Calculated properties

- InGa2Sn (space group Fm-3m): WC cell volume per atom 22.2 Å³ per atom
- HgF2 (mercury(II) fluoride) (space group Pnma): PET-MAD-S 1.6 (machine-learned potential) cell volume per atom 13.0 Å³ per atom [measured: HgF2 (Fm-3m): volume 14.17 Å³/atom (diffraction)]
- SnMgAgNaS4 (space group I-4): BLYP cell volume per atom 27.2 Å³ per atom
- Cu2CoBaO4 (space group P4/mmm): HSE (remark: doubtful) cell volume per atom 15.0 Å³ per atom
- NiYSiN (space group P4/nmm): GGA-PBEsol cell volume per atom 13.3 Å³ per atom
- Ni2TiAs2 (space group P-3m1): vdW-DF3-opt2 cell volume per atom 15.1 Å³ per atom
- Ag3RbTe2 (space group P-3m1): HSE cell volume per atom 38.4 Å³ per atom [measured: Ag3RbTe2 (C2/m): volume 28.47 Å³/atom (diffraction)]
- ZnBa2O2Cl2 (space group C2/m): SCAN+rVV10 cell volume per atom 22.7 Å³ per atom
- PdSrF6 (space group Fm-3m): SevenNet-l3i5 (machine-learned potential) cell volume per atom 20.3 Å³ per atom
- GeSiO4 (space group Cmmm): PET-OMAD-S (machine-learned potential) cell volume per atom 8.6 Å³ per atom
- Sr2Cu2In (space group Immm): PET-OMAD-S (machine-learned potential) cell volume per atom 24.6 Å³ per atom
- Ni2NbHf3 (space group Fmm2): r²SCAN cell volume per atom 17.1 Å³ per atom
- GaIn4PAs4 (space group Imm2), ε_[010] = -1.6%, uniaxial: r2SCAN+SOC cell volume per atom 26.5 Å³ per atom
- RuSi (ruthenium monosilicide) (space group Pnma): HSE cell volume per atom 13.2 Å³ per atom
- Sn2Ge3Se2Te3 (space group Cm): LDA cell volume per atom 26.2 Å³ per atom
- BiAg3Te4 (space group I-42m): PET-OMAD-S (machine-learned potential) cell volume per atom 32.9 Å³ per atom